Computed values

Task: estimate the r2SCAN result for Hg$_{2}$NiMn$_{2}$ (I4/mmm).
Answer: ΔE$_{f}$ -0.03 eV per atom

Task: estimate the r2SCAN result for dolomite-type MnSnB$_{2}$O$_{6}$.
Answer: ΔE$_{f}$ -2.28 eV per atom

Measurements on SbF3 (orthorhombic, Ama2) find a formation enthalpy of -915.5 kJ/mol (298 K).
Q: What does r2SCAN+rVV10 give for SbF$_{3}$ (R$\bar{3}$)?
A: The ΔE$_{f}$ is -2.47 eV per atom.

As measured, MnCaSi2O6 (C2/c) has a formation enthalpy of -2947.2 kJ/mol (clinopyroxene, 298 K).
Q: What does r2SCAN give for johannsenite (MnCaSi$_{2}$O$_{6}$)?
A: The ΔE$_{f}$ is -2.94 eV per atom.

Task: estimate the r2SCAN+rVV10 result for VW4S8Cl2 (P3m1).
Answer: ΔE$_{f}$ -1.06 eV per atom

Q: What does r2SCAN give for GaMn$_{2}$MgN (P4/mmm)?
A: The ΔE$_{f}$ is -0.41 eV per atom.

Q: What does r2SCAN+rVV10 give for Ca$_{2}$BaBr$_{6}$ (P2$_{1}$/c)?
A: The ΔE$_{f}$ is -2.34 eV per atom.

Task: estimate the r2SCAN+rVV10 result for Ta$_{3}$NiTe$_{4}$ (C2/m).
Answer: ΔE$_{f}$ -0.33 eV per atom

Q: What does r2SCAN+U give for AlFeAc$_{2}$O$_{6}$ (Fm$\bar{3}$m)?
A: The ΔE$_{f}$ is -3.26 eV per atom.

In the lab, SnAgSe2 (Fm-3m) shows a formation enthalpy of -145 kJ/mol (298 K, EMF).
Task: estimate the HSEsol result for SnAgSe$_{2}$ (R$\bar{3}$m).
Answer: ΔE$_{f}$ -0.33 eV per atom

Task: estimate the r2SCAN result for BeIr$_{4}$Fe$_{3}$ (P$\bar{3}$m1).
Answer: ΔE$_{f}$ -0.27 eV per atom

Task: estimate the r2SCAN result for CdCuPt$_{2}$ (P4/mmm).
Answer: ΔE$_{f}$ -0.25 eV per atom

Q: What does r2SCAN+U+rVV10 give for VSCl$_{2}$ (Imm2)?
A: The ΔE$_{f}$ is -1.02 eV per atom.

Task: estimate the r2SCAN result for NiFe$_{3}$As$_{2}$ (I$\bar{4}$2d).
Answer: ΔE$_{f}$ -0.08 eV per atom

Measurements on K2S3 (Cmc21) find a formation enthalpy of -467.3 kJ/mol (powder, 298.15 K, National Bureau of Standards selected value from evaluated thermochemical measurements).
Q: What does r2SCAN+rVV10 give for K2S3 (Cmc21)?
A: The ΔE$_{f}$ is -0.97 eV per atom.

In the lab, KCdCl3 (Pnma) shows a formation enthalpy of -844.7 kJ/mol (298 K, quoted from Glushko's handbook).
Q: What does PBE give for KCdCl3 (Pnma)?
A: The ΔE$_{f}$ is -1.50 eV per atom.

In experiments on Fe2Ca2O5 (Pnma), the formation enthalpy is -511.3 kcal/mol (298 K).
Q: What does r2SCAN+U give for Fe$_{2}$Ca$_{2}$O$_{5}$ (Pnma)?
A: The ΔE$_{f}$ is -2.45 eV per atom.

Task: estimate the PBE result for Ni$_{6}$ScLiC$_{2}$ (Fm$\bar{3}$m).
Answer: ΔE$_{f}$ -0.15 eV per atom

Task: estimate the r2SCAN+rVV10 result for Na2Ca3Sb4 (P21).
Answer: ΔE$_{f}$ -0.91 eV per atom

Task: estimate the r2SCAN result for Be$_{2}$V$_{3}$ (P4/mbm).
Answer: ΔE$_{f}$ -0.06 eV per atom

Task: estimate the r2SCAN result for Fe$_{3}$Ti (Fm$\bar{3}$m).
Answer: ΔE$_{f}$ -0.12 eV per atom

Q: What does r2SCAN give for NaGeO$_{5}$P (Pna2$_{1}$)?
A: The ΔE$_{f}$ is -2.19 eV per atom.

Task: estimate the r2SCAN result for W$_{2}$Ta$_{2}$GdC$_{5}$ (R$\bar{3}$m).
Answer: ΔE$_{f}$ -0.30 eV per atom

As measured, CaCl2O8 (Pbca) has a formation enthalpy of -0.69418 eV/atom (298 K).
Q: What does r2SCAN give for CaCl$_{2}$O$_{8}$ (P$\bar{1}$)?
A: The ΔE$_{f}$ is -0.66 eV per atom.